[r²SCAN] AlFeBiLaO₆ (space group No. 146) (remark: not the ground state): maximum local spin moment = 4.046 Bohr magnetons
[OFR2] TiRuAl2 (space group P4/mmm): average DOS within approximately ±0.2 eV of the Fermi level = 0.862 states/eV per atom, mean magnitude of the group velocity on the Fermi surface = 3.235 10⁵ m/s
[PBEsol] YTiAu2Ge2 (space group P3m1) (remark: doubtful): near-EF spin polarization = 28.41 %
[r²SCAN] ordered Hg₀.₅Cd₀.₅C₂N₂S₂ (space group No. 82): volume = 20.5 Å³/atom
[LDA] SnAl₂S (space group No. 122) (remark: doubtful): reciprocal of the direction-averaged inverse hole effective mass = 0.961 m_e
[PBEsol] Ca2Pd3Ga (space group R-3m): elastic constant C33 = 177.8 GPa, elastic constant C44 = 24.25 GPa, Voigt-Reuss-Hill Poisson ratio ν_VRH = 0.324, polycrystalline longitudinal sound velocity = 4.613 km s⁻¹, polycrystalline transverse sound velocity = 2.353 km s⁻¹, Debye temperature from elastic constants = 297.8 K
[PBEsol] ordered Cs₀.₂K₀.₈H (space group No. 12), biaxially strained by -0.5% in the (001) plane: volume = 23.6 Å³/atom
[r²SCAN] PtSrSiGe₂ (space group No. 42): volume = 19.8 Å³/atom
[PBEsol] Ca3GaO (space group Pm-3m): volume = 21.2 Å³/atom
[PBEsol] ordered Mg₀.₅Cd₀.₅Cu₂O₃ (space group No. 25): bulk modulus B0 = 91 GPa
[rVV10] ZrHf2S3Se3 (space group P3m1): reciprocal of the direction-averaged inverse hole effective mass = 0.298 m_e, Voigt–Reuss–Hill shear modulus = 23.70 GPa, Hill-averaged Young's modulus = 58.73 GPa, elastic constant C11 = 122.3 GPa, elastic constant C12 = 26.18 GPa
[r²SCAN+D3(BJ)-ATM] Sc₂Sr₃O₅S (space group No. 123): ΔEf = -3.33 eV/atom
[PET-OMat-S+D3(BJ) (machine-learned potential)] Cs2SnCl5Br (space group I4mm): bulk modulus B0 = 11 GPa
[r²SCAN] Ca₂SrAs₂ (space group No. 164), biaxially strained by +2.4% in the (0001) plane (remark: without LO-TO splitting): maximum zone-center phonon frequency (no LO-TO splitting) = 205 cm⁻¹
[GFN1-xTB (tight binding)] BN (space group No. 187), ε_[11̄00] = -4.5%, uniaxial (remark: without LO-TO splitting): maximum zone-center phonon frequency (no LO-TO splitting) = 1379 cm⁻¹; vs lab value: unstrained BN (hexagonal, P63/mmc): highest zone-centre phonon 1370 cm⁻¹ (Lorentz oscillator parameters from literature infrared data)
[r²SCAN] In₂CdBa₂O₆ (space group No. 12): ΔEf = -1.83 eV/atom
[HSE06] VTaCO (space group P-6m2): calculated band-gap energy = 0.00 eV
[BEEF-vdW] CuNiC₄N₄ (space group No. 63) (remark: doubtful: it relaxed to a cell whose proportions differ from the given one's by over 8%): volume = 17.2 Å³/atom
[PBEsol] wurtzite CdS: volume = 24.7 Å³/atom; vs lab value: volume 25.12 Å³/atom (diffraction)
[PBEsol] Mg2Al3GaO8 (space group R-3m): electron band mass = 0.35 m_e
[r²SCAN] TiSn3O8 (space group Immm): highest Γ-point phonon frequency of the simulation cell = 772.4 cm⁻¹, mixing energy relative to SnO₂ and TiO₂ in the P42/mnm structure = 24.08 meV atom⁻¹
[r²SCAN] AgIn2PSe2 (space group I-4m2): unit-cell parameter a = 4.203 angstrom, unit-cell edge length c = 18.54 angstrom, density = 5.339 g/cm³, average distance from each atom to its closest neighbor = 2.594 angstrom
[LDA] Sc4PAsBi2 (space group P2/m): average DOS within approximately ±0.2 eV of the Fermi level = 0.294 states/eV per atom
[PBEsol] SnNiIn (space group No. 131): volume = 19.5 Å³/atom